Calculated properties

[LDA] Pb3Si3C4Ge2 [Cm] (remark: doubtful: it includes the strain energy of another functional's geometry): ΔEf = 0.7 eV per atom
[r2SCAN+rVV10] In3GaAl2P6 [Cm]: theoretical largest Eg near the Fermi energy = 1.746 eV, theoretical highest occupied to lowest unoccupied eigenvalue gap = 1.746 eV
[rVV10] epsilon-InSe, substitutional silver impurity at the selenium site (site 1 of 2), 1 in 16 (remark: doubtful: the moment doesn't fit the electron count, so bands are partly filled on this k-mesh): theoretical largest Eg near the Fermi energy = 0.414 eV, theoretical highest occupied to lowest unoccupied eigenvalue gap = 0.000 eV [measured: undoped InSe (P-6m2): band gap = 1.31 eV (4 K, near-band-edge photoluminescence peak)]
[r2SCAN+D3(BJ)-ATM] InGaF6 [P-31c], neutral In vacancy, 48-atom cell, from the pure elements (remark: doubtful: it includes the strain energy of another functional's geometry): E_form = 14.5 eV
[PBEsol] Ca2Cu2Ga, (100) film, about 8 Å thick, with Cd for the outermost Ca: average nearest-neighbor distance = 2.619 Å, separation of the outermost nuclei along the surface normal = 6.346 Å, nearest-neighbour distance from a substitution site to the rest of the slab = 2.764 Å
[HSE03] CrP2 (100) surface [C2/m], 14.1 Å film (remark: doubtful: it includes the strain energy of another functional's geometry): surface energy per unit area = 1.7 J m-2
[optB88-vdW] HgCN2 [P21/c], substitutional arsenic impurity at the carbon site, 1 in 8 (remark: doubtful: it includes the strain energy of another functional's geometry): substitutional energy = 2.8 eV
[r2SCAN+rVV10] ThCo9Si2 [I41/amd], neutral Co vacancy (10-fold site), 24-atom cell: average DOS within approximately ±0.4 eV of the Fermi level = 0.956 states/eV per atom, spin polarization ratio near the Fermi energy = -47.91 %, net μ_spin per cell = 22.61 μB, max. atomic spin moment ms = 1.679 μB
[PBEsol] ordered W0.75Mo0.25C, (100) surface slab, about 7 Å thick ({11-20} on the underlying hexagonal axes) (remark: doubtful): average DOS within approximately ±0.2 eV of the Fermi level = 0.375 states/eV per atom
[PBEsol] Ta2Ni2GeSi [Pmc21], (010) surface, 21.2 Å film: surface energy per unit area = 2.7 J m-2
[vdW-DF-cx] MgRuCoSi [F-43m]: average DOS within approximately ±0.2 eV of the Fermi level = 0.582 states/eV per atom, ⟨vF⟩ = 4.311 10⁵ m/s
[MACE-MPA-0 (machine-learned potential)] ordered Cs1.5KLi0.5Bi [R-3m]: K0 = 12 GPa
[r2SCAN] HfCr3Ge2 [P63/mmc], neutral chromium vacancy (7-fold site), 36-atom cell (remark: doubtful): average DOS within approximately ±0.4 eV of the Fermi level = 0.432 states/eV per atom, spin polarization ratio near the Fermi energy = -49.32 %, net μ_spin per cell = 11.96 μB, max. atomic spin moment ms = 2.958 μB
[HSE06] Cs2PtF6 (10-10) surface [P-3m1], 10.7 Å film: average nearest-neighbor distance = 2.204 Å, film thickness measured between the outermost atomic centers = 8.771 Å, minimum distance between any two atoms = 1.935 Å
[r2SCAN+rVV10] Sn4PtSe10 [P-3m1], neutral Se vacancy (site 4 of 5), 45-atom cell: mean radial displacement of the defect's first coordination shell (positive outward) = 0.005 Å, maximum host-atom displacement = 0.135 Å
[PBEsol] Pb4SnSe4Te (010) surface [Cm], 8.7 Å film: IP = 4.6 eV
[AM05] Sc4AuSeS2 [P2/m], neutral Se vacancy, 32-atom cell: average DOS within approximately ±0.4 eV of the Fermi level = 0.615 states/eV per atom
[r2SCAN] Zr2Al2Si2C5 [R-3m], B substituting for C (4-fold site), 1 in 15: substitutional energy = 1.7 eV
[PBEsol] Sc4N2Te3 [Pnma], substitutional calcium impurity at the scandium site (9-fold site), 1 in 16: substitutional energy = 1.1 eV
[r2SCAN+D3(BJ)] Y3O4Cl [Cmcm], substitutional nitrogen impurity at the oxygen site (site 1 of 3), 1 in 16: substitutional energy = 5.7 eV
[r2SCAN] Ti2PtNi2 [P4/mbm], (100) surface, 10.1 Å film: average DOS within approximately ±0.2 eV of the Fermi level = 0.659 states/eV per atom
[PBEsol] chalcopyrite CuGaS2: theoretical largest Eg near the Fermi energy = 0.803 eV, theoretical highest occupied to lowest unoccupied eigenvalue gap = 0.803 eV [measured: band gap = 2.46 eV (single crystal, 110 K, direct, A transition, E parallel c, stoichiometric yellow crystal, reflection)]
[LDA] hexagonal C40 TiSi2: average DOS within approximately ±0.4 eV of the Fermi level = 0.423 states/eV per atom
[HSE06] ordered LiTa0.5Nb0.5O3 [Pmm2], substitutional fluorine impurity at the oxygen site (next to 1 Nb), 1 in 18 (remark: doubtful: a missing or small moment may come from starting with too little spin, or none): theoretical largest Eg near the Fermi energy = 3.219 eV, theoretical highest occupied to lowest unoccupied eigenvalue gap = 0.000 eV, net μ_spin per cell = 0.000 μB, max. atomic spin moment ms = 0.000 μB
[MACE-MPA-0 (machine-learned potential)] Nb5Pd4As4 [I4/m], (110) surface, 14.8 Å film: surface energy per unit area = 1.3 J m-2
[mBEEF] R-phase BiFeO3, substitutional lithium impurity at the bismuth site, 1 in 8 (remark: doubtful: it includes the strain energy of another functional's geometry): substitutional energy = -0.1 eV
[MS-B86bl] IrRuCo2Ni4Al8 [Fmm2] (remark: doubtful: the average over energy may be far from the value at the Fermi level itself, and can even change the other way): average DOS within approximately ±0.4 eV of the Fermi level = 0.354 states/eV per atom
[r2SCAN+rVV10] ordered VW0.5Mo0.5Te4 [P3m1]: a = 3.573 Å, lattice constant c = 28.13 Å
[r2SCAN+D3(BJ)-ATM] ordered In0.25Ga0.75As0.25Sb0.75 [R3m]: ΔEf = -0.2 eV per atom
[HISS] Fe5B2Si [I4/mcm]: average DOS within approximately ±0.4 eV of the Fermi level = 0.266 states/eV per atom, spin polarization ratio near the Fermi energy = -29.48 %, max. atomic spin moment ms = 2.938 μB
[r2SCAN] NiCuSb2 (11-20) surface [P-3m1], 4.0 Å film: theoretical energy gap = 0.0 eV
[r2SCAN] Ba10Sr5O13Br2 [P1], far pair: minimum distance between the two bromine atoms = 6.043 Å